DFT results

MnPd₈ [I4/mmm], spins ferromagnetic | HSE06 hybrid DFT (remark: doubtful) | volume: 15.0 Å³ per atom
Fe₂Co [P3̄m1], -2.4% biaxial strain in the (0001) plane | MACE-MPA-0 (machine-learned potential) | volume: 11.4 Å³ per atom
rock-salt NpSb | optB88-vdW | volume: 30.5 Å³ per atom; vs measured: volume = 30.58 Å³/atom (diffraction)
cubic PbVO₃ | DFT (PBEsol) (remark: doubtful) | volume: 11.4 Å³ per atom; vs measured: PbVO3 (P4mm): volume = 13.49 Å³/atom (293 K, diffraction)
ordered Hf₀.₁₂₅Ti₀.₈₇₅O₂ [P1], -1% uniaxial strain along [001] | DFT (PBEsol) | volume: 10.9 Å³ per atom
Rh [Cmcm] | DFT (PBEsol) | volume: 13.7 Å³ per atom; vs measured: Rh (Fm-3m): volume = 13.75 Å³/atom (diffraction)
Nb₃NiO₈ [Cm] | SevenNet-0 (machine-learned potential) | volume: 13.8 Å³ per atom
Ba₂PbS₃ [P3̄m1], P-3m1 order with 17% unlike pairs | PET-OMat-S (machine-learned potential) | volume: 31.4 Å³ per atom
HfZr2Pd4As4 [Pm], +0.75% uniaxial strain along [001] | DFT (PBEsol) | volume: 17.7 Å³ per atom
Li₅NBr₂ [Immm] | PET-OMAD-S+D3(BJ) (machine-learned potential) | volume: 15.8 Å³ per atom
Ga₆AlN₃Sb₄ [Imm2] | r2SCAN meta-GGA | volume: 20.2 Å³ per atom
C₁₈H₈N₄O₂ [C2/m], at 2 GPa | rVV10 | volume: 8.8 Å³ per atom; vs measured: C18H8N4O2 (C2/m) at ambient pressure: volume = 10.04 Å³/atom (296 K, diffraction)
Ga5Al3Se5S3 [P3m1], +0.75% uniaxial strain along [1-100] | SevenNet-l3i5+D3(BJ) (machine-learned potential) | volume: 23.5 Å³ per atom
ordered Cd₀.₂Hg₀.₄Zn₀.₄Se [R3m], R3m order with 25% unlike pairs | DFT (PBEsol) | volume: 26.1 Å³ per atom
Mn₂PtAl₃ [Pmmm], spins up-down-up-down | r2SCAN meta-GGA (remark: doubtful: it relaxed to a cell whose proportions differ from the given one's by over 8%) | volume: 14.1 Å³ per atom
In₃AuAl₃Ge₂ [P6̄2m], -1.2% biaxial strain in the (10-10) plane | DFT (PBEsol) | volume: 19.6 Å³ per atom